A two-dimensional (2D) nanosheet of yttrium(III) chloride was studied in GGA-PBE, where its ionization potential equals 8.4 eV. Within GFN1-xTB (tight binding), B8 beryllium telluride is found to have an energy relative to the zinc blende structure of 828.4 meV/atom. antiperovskite Ca₃PbO (pressurized to 2 GPa) was studied in HSE03, where its calculated smallest direct gap equals 0.186 eV. Within GGA-PBE, GeSn₂N₄ (space group Pm, #6) is found to have a volume of 15 Å³ per atom. Within PBE+D3(BJ), Ga4TeSe3 (space group P3m1) (-3% biaxial strain in the (0001) plane) is found to have a lowest optical phonon at the zone centre (negative if imaginary) of 18.58 cm⁻¹. Within GGA-PBE, zinc-blende ZnO (uniaxial strain ∥ [111]: -0.8%) (remark: without LO-TO splitting) is found to have a highest zone-center phonon frequency of 364 cm⁻¹. Experiment gives ZnO (P63mc) a highest zone-centre phonon of 552 cm⁻¹ (the silent B1 mode, at 10 K, by inelastic neutron scattering, on a single crystal). Within GGA-PBE, Ti₄CrFe₂Ir (space group R3m, #160) is found to have a calculated band gap of 0.0 eV. Within PBE+D3(BJ), tetradymite-type Sb₂SeTe₂ (space group R3̄m, #166) (uniaxial strain ∥ [112̄0]: -1.5%) is found to have a lowest optical phonon at the zone centre (negative if imaginary) of 49.37 cm⁻¹. Within GGA-PBE, SiSn (space group Cm, #8) is found to have a volume of 28 Å³ per atom. Within HSE, Pb₂CuTeO₆ (space group I4/m, #87) is found to have a calculated band gap of 2.7 eV. A two-dimensional (2D) nanosheet of In₂SeS (in-plane strain: +3%, biaxial) was studied in GGA-PBE, where its hole mass (harmonic mean over directions) equals 4.963 m_e, its energy relative to the unstrained cell equals 12.51 meV/atom and its mean in-plane stress, positive in tension equals 1.786 N/m. Within r²SCAN, Ru2CoNi (space group P3m1) (remark: doubtful: it includes the strain energy of another functional's geometry) is found to have a formation energy of 0.1 eV per atom. Within PBE+D3(BJ), WMoTe4 (space group Cm) (at 2 GPa) (remark: doubtful) is found to have a static dielectric constant of 20. Within PET-OMAD-S (machine-learned potential), Zn₇SSe₆ (space group Imm2, #44) is found to have a formation energy of -0.7 eV per atom. Within GGA-PBEsol, TiGeN2O (space group Cm) (+1.5% shear strain between [001] and [010]) is found to have a calculated smallest direct gap of 2.104 eV. W₄S₅Te₃ (space group Cm, #8) (biaxial ε_∥ = -3.6%, (100) plane) was studied in GLLB-SC, where its calculated band gap equals 0.2 eV. Within PET-OMat-S (machine-learned potential), GeSi6C7 (space group I-4m2) is found to have a bulk modulus of 202 GPa. Within DFT-LDA, PbZnSe2 (space group P3m1) (remark: doubtful: it includes the strain energy of another functional's geometry) is found to have a formation energy of -0.4 eV per atom. Within PBE+D3, Ca₂AsCl (space group P3m1, #156) (+3% (0001) biaxial strain, out-of-plane dimension fixed) is found to have an energy relative to the unstrained cell of 13.36 meV/atom and a mean in-plane stress, positive in tension of 2.253 GPa. Within GGA-PBE, AuAlSe₂ (space group R3m, #160) is found to have a formation energy of -0.3 eV per atom. TiMn₂ Laves phase was studied in revPBE, where its density of states within about 0.4 eV of the Fermi level equals 1.323 states/eV per atom. NiSi2 (space group Fm-3m) (at 16 GPa) was studied in GFN1-xTB (tight binding) (remark: without LO-TO splitting), where its highest zone-center phonon frequency equals 293 cm⁻¹. GaAlSeS (space group P3m1) (-1.2% biaxial strain in the (0001) plane) was studied in PBE+D3(BJ), where its strain normal to the (0001) plane equals 0.619 %. ZrW2 (space group Fd-3m) (-1.2% biaxial strain in the (001) plane) was studied in EAM (force field), where its lowest optical phonon at the zone centre (negative if imaginary) equals 85.73 cm⁻¹.